Simulation summary

Formula & Symmetry & System & Theory & Remark & Highest Γ-point phonon frequency [cm^-1] & lab value \\
\hline
ilmenite-type calcium stannate & - & -3% uniaxial deformation along [11$\bar{2}$0], cell otherwise fixed & HSE & without LO-TO splitting & 657 & - \\
AlCuPdRh & F$\bar{4}$3m, #216 & - & PET-OMAD-S (machine-learned potential) & without LO-TO splitting & 286 & - \\
AlGa$_{3}$BAs$_{5}$ & Imm2, #44 & - & PET-MAD-S 1.6 (machine-learned potential) & without LO-TO splitting & 573 & - \\
GeSi$_{4}$C$_{5}$ & P3m1, #156 & - & GGA-PBEsol & without LO-TO splitting & 911 & - \\
CdI2-type silicon disulfide & - & - & r²SCAN+D3(BJ) & without LO-TO splitting & 579 & SiS2 (bulk chain structure of edge-sharing tetrahedra, Ibam): highest zone-centre phonon = 630 cm⁻¹ (Raman) \\
CsRbCdBe2O4 & Cm & - & r²SCAN & without LO-TO splitting & 870 & - \\
Ga$_{2}$Mn$_{2}$YC & P4/mmm, #123 & - & GGA-PBEsol & without LO-TO splitting & 609 & - \\
Pd$_{7}$V & Fm$\bar{3}$m, #225 & - & PET-OMat-S (machine-learned potential) & without LO-TO splitting & 227 & - \\
lithium boron nitride (Li$_{3}$BN$_{2}$) & P4$_{2}$/mnm, #136 & P = 5 GPa & PET-OMat-S (machine-learned potential) & without LO-TO splitting & 1726 & - \\
In2Ga2STe3 & P3m1 & +3% biaxial strain in the (0001) plane & r²SCAN+D3(BJ) & without LO-TO splitting & 277 & - \\
Al$_{4}$Ga$_{3}$InCa$_{2}$Ba$_{2}$ & I4mm, #107 & - & GGA-PBEsol & without LO-TO splitting & 267 & - \\
In$_{6}$BP$_{4}$As$_{3}$ & R3m, #160 & - & PET-OMat-S (machine-learned potential) & without LO-TO splitting & 587 & - \\
Al$_{3}$Cu$_{2}$Mo$_{3}$ & P3m1, #156 & - & EAM (force field) & without LO-TO splitting & 273 & - \\
Sn$_{4}$SiGe$_{5}$ & R3m, #160 & P = 1 GPa & r²SCAN & without LO-TO splitting & 372 & - \\
rubidium tantalate (RbTaO$_{3}$) & Cmmm, #65 & - & GGA-PBEsol & without LO-TO splitting & 768 & - \\
SnTiO3 & P21/m & -2.4% biaxial strain in the (010) plane & r²SCAN+rVV10 & without LO-TO splitting & 795 & unstrained SnTiO3 (R-3): highest zone-centre phonon = 706 cm⁻¹ (powder, 300 K, Raman) \\
BiInO3 & R3c & - & r²SCAN & without LO-TO splitting & 619 & - \\
TiW$_{2}$Ta & C2/m, #12 & - & GGA-PBEsol & without LO-TO splitting & 257 & - \\
OsSi$_{4}$P$_{4}$ & P1, #1 & under uniaxial strain of -1.5% in the [010] direction & GGA-PBEsol & without LO-TO splitting & 526 & - \\
AlB3P2As2 & P3m1 & +2% biaxial strain in the (0001) plane & r²SCAN & without LO-TO splitting & 743 & - \\
SiAsS & P-1 & +1.2% uniaxial strain along [100] & PET-MAD-S 1.6+D3(BJ) (machine-learned potential) & without LO-TO splitting & 525 & - \\
GaTaHf & Fmmm, #69 & - & MACE-MPA-0 (machine-learned potential) & without LO-TO splitting & 187 & - \\
ZnMgS$_{2}$ & I$\bar{4}$2d, #122 & under uniaxial strain of +2% in the [110] direction & HSE & without LO-TO splitting & 345 & - \\
AuPtCaSr & F$\bar{4}$3m, #216 & - & HSE & without LO-TO splitting & 176 & - \\
Fr2BaCl4 & I4/mmm & - & GGA-PBEsol & without LO-TO splitting & 227 & - \\
chalcopyrite silver gallium sulfide & - & under uniaxial strain of -0.75% in the [001] direction & PET-MAD-S 1.6 (machine-learned potential) & without LO-TO splitting & 347 & unstrained AgGaS2 (I-42d): highest zone-centre phonon = 368.3 cm⁻¹ (E(TO) mode) \\
Ti$_{4}$CSb$_{2}$P & P$\bar{3}$m1, #164 & - & GGA-PBEsol & without LO-TO splitting & 536 & - \\
Ga$_{2}$AlLi$_{3}$O$_{6}$ & P$\bar{3}$1m, #162 & - & MACE-MPA-0 (machine-learned potential) & without LO-TO splitting & 630 & - \\
MoTeS$_{4}$ & P2/m, #10 & (100)-plane biaxial strain: +3% & r²SCAN+rVV10 & without LO-TO splitting & 298 & - \\
RhY$_{2}$Ge & Amm2, #38 & - & r²SCAN & without LO-TO splitting & 206 & - \\
CdTa2O6 & Imm2 & - & MACE-MPA-0 (machine-learned potential) & without LO-TO splitting & 890 & - \\
Cu$_{2}$ThK$_{2}$S$_{4}$ & C2/m, #12 & - & PET-OMat-S+D3(BJ) (machine-learned potential) & without LO-TO splitting & 310 & - \\